DFT results

Calculations on In₄AlP₄Sb (No. 44) with HSE06 (remark: without LO-TO splitting) yield a highest zone-center phonon of 400 cm-1. With PET-MAD-S 1.6 (machine-learned potential), we obtain for AuBiTe₂ (No. 166) (on the lattice of InBiTe2) (remark: without LO-TO splitting) a highest zone-center phonon of 86 cm-1. Calculations on SrLaAuIn (No. 216) with PBEsol (remark: without LO-TO splitting) yield a highest zone-center phonon of 126 cm-1. Calculations on Ba₂GaVO₆ (No. 225) with PET-OMAD-S (machine-learned potential) (remark: without LO-TO splitting) yield a highest zone-center phonon of 712 cm-1. With PET-OMat-S (machine-learned potential), we obtain for Ba₂GaAl (No. 160) (remark: without LO-TO splitting) a highest zone-center phonon of 264 cm-1. With MACE-MPA-0 (machine-learned potential), we obtain for Li6NCl3 (P-3m1) (remark: without LO-TO splitting) a highest zone-center phonon of 656 cm-1. Calculations on CaO₂ (No. 71) (at 10 GPa) with PBEsol (remark: without LO-TO splitting) yield a highest zone-center phonon of 946 cm-1. With PBEsol, we obtain for CsAgI₂ (No. 129) (on the lattice of CsAgBr2) (remark: without LO-TO splitting) a highest zone-center phonon of 173 cm-1. Calculations on BiAsSe (No. 12) (at 1 GPa) with rVV10 (remark: without LO-TO splitting) yield a highest zone-center phonon of 202 cm-1. With PBEsol, we obtain for RbMgAgTe₂ (No. 119) (remark: without LO-TO splitting) a highest zone-center phonon of 255 cm-1. Calculations on LaHfRh₂ (No. 123) with vdW-DF-cx (remark: without LO-TO splitting) yield a highest zone-center phonon of 166 cm-1. With r2SCAN, we obtain for Ca2CuZnO4 (P4/mmm) (remark: without LO-TO splitting) a highest zone-center phonon of 771 cm-1. Calculations on rhombohedral Sb₂Te₃ (+1.6% uniaxial strain along [1-100], other dimensions held) with r2SCAN+D3(BJ) (remark: without LO-TO splitting) yield a highest zone-center phonon of 170 cm-1. In the lab, unstrained Sb2Te3 (rhombohedral, R-3m) shows a highest zone-centre phonon of 165 cm⁻¹ (Raman spectroscopy). With r2SCAN, we obtain for NaLiPdF₆ (No. 149) (remark: without LO-TO splitting) a highest zone-center phonon of 601 cm-1. With MACE-MPA-0 (machine-learned potential), we obtain for WPt3 (Pm-3m) (on the lattice of WNi3) (remark: without LO-TO splitting) a highest zone-center phonon of 289 cm-1. Calculations on GaVO₄ (No. 12) with PET-MAD-S 1.6 (machine-learned potential) (remark: without LO-TO splitting) yield a highest zone-center phonon of 933 cm-1.